MnHg3Se4 (manganese mercury selenide) in P-43m, no. 215 | GGA-PBEsol (remark: doubtful: the differences between the cells may be largely numerical noise or rounding) | element-resolved orbital moment for the most magnetic element: 0.012 Bohr magnetons
Pd3Se2 (palladium selenide) in Cmcm, no. 63 | PET-OMat-S (machine-learned potential) | enthalpy of formation: -0.24 eV per atom
beta-GeTe, at 8 GPa | optB86b-vdW | calculated E_gap: 0.00 eV [expt.: GeTe (R3m) at ambient pressure: optical gap 0.8 eV (crystalline, approximate absorption edge, probably Burstein-shifted above the true gap)]
Cr3NiP4 (chromium nickel phosphide) in Cc, no. 9 | PET-OMat-S (machine-learned potential) | enthalpy of formation: -0.50 eV per atom
NaGaCr2O8 (sodium gallium chromium oxide) in C2/m, no. 12 | AK13 | me*: 2.85 m_e
CePtIn2 intermetallic in Cmcm, no. 63 | r²SCAN (remark: doubtful: the cell isn't fully relaxed) | magnetic moment: 0.31 μ_B/atom
Ta3Cu5 intermetallic in P4/mmm, no. 123, +1.6% biaxial strain in the (001) plane | r²SCAN | D(E) averaged from about 0.2 eV below to about 0.2 eV above EF: 0.882 states/eV per atom | average in-plane stress (σxx + σyy)/2 (tensile > 0): 2.268 GPa
Mg2Cd5S5Se2 in Cm, no. 8 | TPSS | median ħω of optical transitions: 5.803 eV
LaIn3 intermetallic in Pm-3m, no. 221 | GGA-PBEsol | volumetric mass density: 7.688 g/cm3 | mean nearest-neighbor separation: 3.330 Å | unit-cell edge length a: 4.709 Å | mean distance between the lanthanum site and the 12 closest atoms: 3.330 Å [expt.: a = 4.739 Å]
In2AlSe4 (indium aluminum selenide) in I-4, no. 82 | r²SCAN | volume: 29.3 A^3/atom
Cs3FeSe4 (cesium iron selenide) in I4/mmm, no. 139 | r²SCAN (remark: not the ground state; doubtful: the cell isn't fully relaxed) | magnetic moment: 0.62 μ_B/atom
Mg4HgTe5 in R-3m, at 4 GPa | r²SCAN | calculated E_gap: 0.00 eV